Mg$_5$In$_4$Ga$_4$Se$_{17}$ (space group #82)
functional: r2SCAN+rVV10
ΔE$_f$: -0.94 eV atom⁻¹

Cu$_3$VO$_4$ (copper(I) orthovanadate) (space group #121)
functional: r2SCANh
theoretical electronic band gap: 1.33 eV
lab value: optical gap 1.17 eV (roughly, at an unstated temperature, by diffuse reflectance, on a powder)